Simulation summary

crystal, symmetry, system, method, remark, volume [Å³/atom], observed
C6H6IP, No. 11, uniaxially strained by -1.6% along [010], rVV10, -, 13.0, -
Ir3B2, No. 74, uniaxially strained by -1% along [001], PBEsol, -, 11.6, -
Mn2Fe9Co, No. 187, -, PBEsol, doubtful, 9.9, -
ordered GaI0.5Br0.5, No. 12, -0.8% isotropic strain within the (001) plane, rev-vdW-DF2, -, 34.6, -
θ-tantalum(III) nitride, -, -2.4% isotropic strain within the (10-10) plane, HSE03, -, 10.3, unstrained TaN (P-6m2): volume 10.78 Å³/atom (diffraction)
HfCuZn, No. 189, -, r2SCAN, -, 15.6, -
TiZnGa, No. 194, -, MACE-MPA-0 (machine-learned potential), -, 15.1, -
Ta2MoAl7Co, No. 8, -, PBEsol, -, 15.0, -
Ti4Pd4AgAu3, No. 44, -, PBEsol, -, 15.6, -
Nb3Fe2Cu, No. 123, -, PBEsol, -, 14.2, -
Mg2ZrPbO6, No. 146, -, PBEsol, -, 11.8, -
AgSnSb, No. 156, +1% isotropic strain within the (0001) plane, r2SCAN, -, 25.7, -